Computed values

Calculations on MgCdZnO<sub>3</sub> (magnesium cadmium zinc oxide) [P3m1] with r2SCAN meta-GGA yield an elastic constant C33 of 231.7 GPa and an elastic constant C44 of 25.14 GPa.
With DFT-LDA, we obtain for ScYO<sub>3</sub> (scandium yttrium oxide) [R-3] (constrained to the ScInO<sub>3</sub> lattice) an elastic constant C33 of 248.3 GPa, an elastic constant C44 of 75.76 GPa, a Poisson's ratio (Hill average) of 0.350, a longitudinal speed of sound in a polycrystal of 7.749 km/s, a transverse speed of sound in a polycrystal of 3.718 km/s and an elastic Debye temperature of 547.0 K.
Experiment gives S (amorphous, glassy) a Poisson's ratio of 0.379 (273 K). With r2SCAN meta-GGA, we obtain for S [P3<sub>1</sub>21] an elastic constant C33 of 119.7 GPa, an elastic constant C44 of 4.89 GPa and a Poisson's ratio (Hill average) of 0.272.
Calculations on ZnHfO<sub>3</sub> (zinc hafnium oxide) [R3c] with DFT (PBE) yield an elastic constant C33 of 238.0 GPa, an elastic constant C44 of 74.93 GPa, a Poisson's ratio (Hill average) of 0.297, a longitudinal speed of sound in a polycrystal of 5.717 km/s, a transverse speed of sound in a polycrystal of 3.073 km/s and an elastic Debye temperature of 448.0 K.
Calculations on Cu<sub>2</sub>InGaO<sub>4</sub> (copper indium gallium oxide) [P-3m1] with DFT (PBE) yield an elastic constant C33 of 368.8 GPa, an elastic constant C44 of 23.70 GPa, a Poisson's ratio (Hill average) of 0.355, a longitudinal speed of sound in a polycrystal of 5.526 km/s, a transverse speed of sound in a polycrystal of 2.618 km/s and an elastic Debye temperature of 374.8 K.
Calculations on ScInN<sub>2</sub> (scandium indium nitride) [P4/mmm] with DFT (PBE) yield an elastic constant C33 of 280.5 GPa and an elastic constant C44 of 127.2 GPa.
Calculations on Ba2ZrSnO6 [P4/mmm] (on the lattice of Pb2ZrSnO6) with DFT (PBE) yield an elastic constant C33 of 313.2 GPa and an elastic constant C44 of 93.22 GPa.
With revPBE, we obtain for ScGaO<sub>3</sub> (scandium gallium oxide) [R32] an elastic constant C33 of 256.2 GPa, an elastic constant C44 of 67.77 GPa, a Poisson's ratio (Hill average) of 0.308, a longitudinal speed of sound in a polycrystal of 7.519 km/s, a transverse speed of sound in a polycrystal of 3.958 km/s and an elastic Debye temperature of 587.1 K.
As measured, NiO (R-3m) has a Poisson's ratio of 0.28 (single crystal, 298 K, Voigt-Reuss-Hill average of measured pseudocubic elastic constants), a longitudinal speed of sound of 6.58 km/s (trigonal, single crystal, 296 K, Hill average from single-crystal constants, ultrasonic pulse), a transverse speed of sound of 3.614 km/s (trigonal, single crystal, 300 K, Hill average from single-crystal constants, ultrasonic pulse) and a Debye temperature of 579.2 K (trigonal, single crystal, 296 K, from elastic constants, ultrasonic pulse). With PBE+U, we obtain for NiO (nickel oxide) [R-3m] an elastic constant C33 of 326.8 GPa, an elastic constant C44 of 117.1 GPa, a Poisson's ratio (Hill average) of 0.271, a longitudinal speed of sound in a polycrystal of 7.294 km/s, a transverse speed of sound in a polycrystal of 4.091 km/s and an elastic Debye temperature of 638.7 K.
With MS2, we obtain for wurtzite MgTe [P6<sub>3</sub>mc] an elastic constant C33 of 62.54 GPa and an elastic constant C44 of 11.53 GPa.
Calculations on Ti<sub>3</sub>Sn<sub>3</sub>N<sub>8</sub> (titanium tin nitride) [P-6] with DFT (PBE) yield an elastic constant C33 of 259.3 GPa and an elastic constant C44 of 34.10 GPa.
With PBE+D3(BJ), we obtain for ReSSe [P-6m2] an elastic constant C33 of 72.57 GPa and an elastic constant C44 of 26.08 GPa.
Calculations on AsKNa<sub>2</sub>O<sub>4</sub> [I-42m] with DFT (PBEsol) yield an elastic constant C33 of 41.00 GPa, an elastic constant C44 of 25.13 GPa, a Poisson's ratio (Hill average) of 0.295, a longitudinal speed of sound in a polycrystal of 4.765 km/s, a transverse speed of sound in a polycrystal of 2.570 km/s and an elastic Debye temperature of 346.4 K.
Calculations on As<sub>2</sub>BGa [P-4m2] with r2SCAN meta-GGA yield an elastic constant C33 of 190.7 GPa, an elastic constant C44 of 87.69 GPa, a Poisson's ratio (Hill average) of 0.201, a Vickers hardness (empirical estimate) of 11.10 GPa, a longitudinal speed of sound in a polycrystal of 6.073 km/s and a transverse speed of sound in a polycrystal of 3.717 km/s.
As measured, Se (P3221) has a C33 of 74.1 GPa (hexagonal, single crystal, 300 K), a C44 of 14.9 GPa (hexagonal, single crystal, 300 K), a Poisson's ratio of 0.27 (from measured elastic constants, ultrasonic), a longitudinal speed of sound of 3350 m/s (293 K) and a Debye temperature of 151.7 K (hexagonal, calorimetric, low-temperature limit, below 4 K). As measured, Se (amorphous) has a transverse speed of sound of 0.96 km/s (290 K). Calculations on trigonal Se [P3<sub>2</sub>21] with revPBE+D3(BJ) yield an elastic constant C33 of 109.9 GPa, an elastic constant C44 of 48.24 GPa, a Poisson's ratio (Hill average) of 0.213, a longitudinal speed of sound in a polycrystal of 3.462 km/s, a transverse speed of sound in a polycrystal of 2.092 km/s and an elastic Debye temperature of 241.1 K.
Calculations on Cr<sub>2</sub>FeRuN (chromium iron ruthenium nitride) [P4/mmm] with DFT (PBEsol) yield an elastic constant C33 of 617.6 GPa and an elastic constant C44 of 152.9 GPa.
Calculations on hexagonal Lu<sub>2</sub>O<sub>3</sub> with DFT (PBE) yield an elastic constant C33 of 183.6 GPa and an elastic constant C44 of 79.98 GPa.
Calculations on SSeSi [P3m1] (constrained to the GeSSe lattice) with PBE+D3(BJ) yield an elastic constant C33 of 24.46 GPa and an elastic constant C44 of 13.29 GPa.
In experiments on MoS2 (R3m), the C33 is 48.3 GPa (extrapolated to the bulk, at room temperature, by Raman spectroscopy of interlayer modes, on thin flakes of 2 to 13 layers) and the C44 is 16.9 GPa (3-layer polytype, Raman interlayer shear modes). With GFN1-xTB (tight binding), we obtain for rhombohedral MoS<sub>2</sub> (remark: doubtful: it relaxed to a cell whose proportions differ from the given one's by over 8%) an elastic constant C33 of 75.25 GPa, an elastic constant C44 of 8.97 GPa and a Poisson's ratio (Hill average) of 0.288.
As measured, As2SiZn (I-42d) has a Debye temperature of 346.6 K (chalcopyrite, calorimetric, extrapolated to 0 K, heat capacity). With DFT (PBEsol), we obtain for chalcopyrite As<sub>2</sub>SiZn an elastic constant C33 of 113.2 GPa, an elastic constant C44 of 57.92 GPa, a Poisson's ratio (Hill average) of 0.254, a longitudinal speed of sound in a polycrystal of 5.333 km/s, a transverse speed of sound in a polycrystal of 3.062 km/s and an elastic Debye temperature of 364.8 K.
Calculations on PtS2 [P63mc] with DFT-LDA yield an elastic constant C33 of 48.11 GPa and an elastic constant C44 of 19.94 GPa.
Calculations on HfSSe [P-3m1] with PBE+D3(BJ) yield an elastic constant C33 of 45.19 GPa, an elastic constant C44 of 13.01 GPa and a Poisson's ratio (Hill average) of 0.209.
Calculations on CGe<sub>3</sub> [P3m1] with DFT (PBE) yield an elastic constant C33 of 213.6 GPa and an elastic constant C44 of 51.21 GPa.
With DFT (PBEsol), we obtain for BrCsGeI<sub>2</sub> [P4/mmm] an elastic constant C33 of 53.75 GPa, an elastic constant C44 of 10.56 GPa, a Poisson's ratio (Hill average) of 0.259, a longitudinal speed of sound in a polycrystal of 2.949 km/s, a transverse speed of sound in a polycrystal of 1.683 km/s and an elastic Debye temperature of 165.9 K.